Computed values

When rhombohedral KLaS2 [No. 166] (-1.5% uniaxial strain along [1-100]) is calculated with PBEsol+D3, the theoretical smallest direct gap is 2.577 eV. When tetragonal OsGaTl [No. 107] is calculated with r2SCAN (remark: doubtful), the lattice constant c is 9.825 Å and the mean distance from the Tl site to its 10 nearest neighbours is 3.037 Å. When hexagonal ScHfN [No. 187] is calculated with PET-OMat-S (machine-learned potential), the lowest optical phonon at the zone centre (negative if imaginary) is 44.15 cm⁻¹. In experiments on GeSe (orthorhombic, Pnma) at ambient pressure, the band gap is 1.14 eV (single crystal). When tetragonal GeSe [No. 139] (at 2 GPa) is calculated with r²SCAN+rVV10, the theoretical band gap is 0.00 eV. We ran HSE06 on tetragonal ordered Mg0.2Zn0.8S0.2Te0.8 [No. 82] and found that its lowest optical phonon at the zone centre (negative if imaginary) is 64.12 cm⁻¹. In experiments on unstrained V2O3 (phase not stated), the band gap is 0.6 eV (approximate, insulating phase below about 150 K). When rhombohedral V2O3 (+2.4% uniaxial strain along [0001]) is calculated with SOGGA11, the theoretical band gap is 0.00 eV. We ran r2SCAN on B3P2Sb [Imm2] (at 6 GPa) and found that its longest distance from B to its first shell of neighbours is 2.180 Å and its change in volume is -3.789 %. As measured, NO2 (solid, Im-3) at ambient pressure has a density of 1.979 g/cm³ (78 K). As measured, NO2 (Im-3) at ambient pressure has a = 7.753 Å (100 K, diffraction). We ran HSE06+D3 on cubic NO2 [No. 204] (at 3 GPa) and found that its lattice constant a is 7.394 Å, its density is 2.268 g/cm³, its mean distance to the nearest neighbour is 1.186 Å, its shortest distance from O to its first shell of neighbours is 1.186 Å, its longest distance from O to its first shell of neighbours is 1.186 Å and its change in volume is -15.89 %. We ran r2SCAN on trigonal NaInRuH6 [No. 149] and found that its density is 4.038 g/cm³, its mean distance to the nearest neighbour is 1.794 Å, its lattice constant a is 4.691 Å, its lattice constant c is 5.285 Å and its mean distance from the Na site to its 6 nearest neighbours is 2.240 Å. When rhombohedral CdHfAs2 [No. 166] is calculated with SevenNet-l3i5 (machine-learned potential), the formation energy is -0.43 eV per atom. When tetragonal Au4Ag [No. 139] is calculated with PET-OMat-S (machine-learned potential), the volume is 17.9 Å³ per atom. When orthorhombic CoSi [No. 62] (-1.2% biaxial strain in the (001) plane) is calculated with MACE-MPA-0 (machine-learned potential), the energy relative to the unstrained cell is 3.183 meV/atom and the mean in-plane stress, positive in tension is -3.729 GPa. When CuAgBr2 [P-4m2] is calculated with r2SCAN (remark: doubtful: the cell and its end members may not have kept one structure), the energy of mixing from CuBr and AgBr in the F-43m structure is 5.200 meV/atom. When Ba2ScRuO6 [Fm-3m] is calculated with SevenNet-0 (machine-learned potential) (remark: not the ground state), the volume is 13.9 Å³ per atom. When tetragonal ZrVAl2 [No. 139] (on the lattice of TiVAl2) is calculated with r2SCAN, the resistivity times mean free path, ρλ (in the basal plane) is 11.46 10⁻¹⁶ Ω m² and the resistivity times mean free path, ρλ (along c) is 11.88 10⁻¹⁶ Ω m². We ran r²SCAN+D3(BJ) on trigonal AlAsSiS [No. 156] and found that its formation energy is -0.58 eV per atom.